First-principles data

Q: What does DFT (PBEsol) give for a two-dimensional structure of Zn3CoBr8?
A: The total magnetic moment per atom is 0.2 Bohr magnetons per atom.

Q: What does PW91 give for Na2Zn3Te4 (space group P-43m)?
A: The conduction-band effective mass is 0.10 m_0.

Q: What does PBEsol+D3(BJ) give for a MgZn3S2Se2(11-20) slab (space group P3m1) (10.0 Å film)?
A: The electron affinity (EA) is 3.6 eV.

Task: estimate the DFT (r2SCAN) result for a neutral sulfur vacancy in HP3-SiS2 (24-atom cell).
Answer: theoretical max. energy gap near E_F 3.086 eV and theoretical highest occupied to lowest unoccupied eigenvalue gap 3.086 eV

Q: What does DFT (r2SCAN) give for K2AgNbS4 (space group Fddd) (remark: doubtful)?
A: The conduction-band effective mass is 1.64 m_0.

As measured, Mn2V2O7 (phase not stated) has an ionisation energy of 5.5 eV (n-type film, UPS).
Q: What does DFT-LDA give for a thortveitite-type Mn2V2O7(010) slab (4.3 Å film)?
A: The ionization energy is 4.7 eV.

Experiment gives undoped SiO2 (quartz, P3121) a band gap of 9.0 eV (approximate).
Q: What does HSE06@PBE give for silicon-site gallium (site 3 of 4) in SiO2 (space group C2) (12.5% Ga)?
A: The theoretical max. energy gap near E_F is 6.133 eV, the theoretical highest occupied to lowest unoccupied eigenvalue gap is 0.532 eV, the total magnetic moment per cell is 1 μB and the maximum atom-resolved spin moment is 0.154 μB.

Q: What does HSE06@PBE give for the (100) surface of InGaAl2N4 (space group I-4) (4.6 Å film)?
A: The theoretical band gap E_g is 1.4 eV.

Measurements on RuO2 (P42/mnm) find a work function of 5.1 eV.
Q: What does DFT (PBEsol) give for a RuO2(001) slab (space group P42/mnm) (4.6 Å film)?
A: The electron work function is 4.5 eV.

As measured, In (I4/mmm) has a work function of 4.12 eV.
Task: estimate the rev-vdW-DF2 result for the (100) surface of In (space group I4/mmm) (6.7 Å film).
Answer: electron work function 4.1 eV

Task: estimate the DFT (PBE) result for the (100) surface of TaWMo (space group I4mm) (9.5 Å film).
Answer: density of states within about 0.2 eV of the Fermi energy 0.937 states/eV per atom

Q: What does DFT (PBE) give for silicon-site germanium (next to 2 Co, 2 Ni and 6 Si) in CoNiSi4 (space group P4/nmm) (1 in 32)?
A: The density of states within about 0.4 eV of the Fermi energy is 0.200 states/eV per atom.